{"compound": "HfSi3C2Ge2", "space_group": "P3m1", "system": "at 6 GPa", "method": "rev-vdW-DF2", "density of states within about 0.2 eV of the Fermi energy [states/eV per atom]": 0.405}
{"compound": "PdIn3", "space_group": "Immm", "method": "MACE-MPA-0 (machine-learned potential)", "atomic volume [A^3/atom]": 23}
{"compound": "KCuNbN2", "space_group": "P-4m2", "system": "under biaxial strain of +0.8% in the (100) plane", "method": "PBEsol", "atomic volume [A^3/atom]": 17}
{"compound": "Cd2STe", "space_group": "P3m1", "system": "under biaxial strain of +2% in the (0001) plane", "method": "LDA", "remark": "without LO-TO splitting", "highest-frequency Γ mode without LO–TO splitting [cm-1]": 261}
{"compound": "NbWS4", "space_group": "P-6m2", "system": "+3% biaxial strain in the (0001) plane", "method": "PBE+D3(BJ)", "density of states within about 0.2 eV of the Fermi energy [states/eV per atom]": 0.464, "strain energy [meV atom⁻¹]": 27.11, "average of the two in-plane principal stresses (tension taken as positive) [GPa]": 7.371}
{"compound": "GeSnS2Se2", "system": "2D sheet, biaxial in-plane strain ε = -2.4%", "method": "PET-OMAD-S (machine-learned potential)", "remark": "without LO-TO splitting", "highest-frequency Γ mode without LO–TO splitting [cm-1]": 354}
{"compound": "Hf3Zr3Ti2O16", "space_group": "C2", "system": "under biaxial strain of +1% in the (010) plane", "method": "PBEsol", "theoretical Eg [eV]": 3.3}
{"compound": "fluorite-type CoSi2", "system": "under biaxial strain of -0.8% in the (110) plane", "method": "GFN1-xTB (tight binding)", "wavenumber of the lowest-lying optical phonon at the Brillouin zone centre (negative if imaginary) [cm-1]": 306.4}
{"compound": "Hf2ZrCN2", "space_group": "Imm2", "method": "LDA", "first-shell Zr bond distance (max.) [angstrom]": 2.309}
{"compound": "PtCd2", "space_group": "Fm-3m", "method": "PBE", "E_f [eV per atom]": -0.2}
{"compound": "1T-ZrSe2", "system": "in the unit cell of SnSe2", "experiment": "unstrained ZrSe2 (P-3m1): smallest direct gap = 1.61 eV", "method": "rev-vdW-DF2", "theoretical lowest direct band-gap energy E_dir [eV]": 0.778}
{"compound": "MnSi2", "space_group": "I4/mcm", "method": "SevenNet-l3i5 (machine-learned potential)", "atomic volume [A^3/atom]": 13}
{"compound": "AgNaHI", "space_group": "P4mm", "method": "PBE", "remark": "doubtful", "lattice constant c [angstrom]": 5.845}
{"compound": "InSn2NbO6", "space_group": "P4/mmm", "method": "PBE", "mh* (harmonic average over directions) [m_0]": 0.691}
{"compound": "NaScRu2O6", "space_group": "I-42m", "method": "optB86b-vdW", "density of states within about 0.2 eV of the Fermi energy [states/eV per atom]": 0.630}
{"compound": "SnGeBi2Te5", "space_group": "R3m", "system": "under biaxial strain of -2.4% in the (0001) plane", "method": "rev-vdW-DF2", "strain energy [meV atom⁻¹]": 8.211, "average of the two in-plane principal stresses (tension taken as positive) [GPa]": -1.551}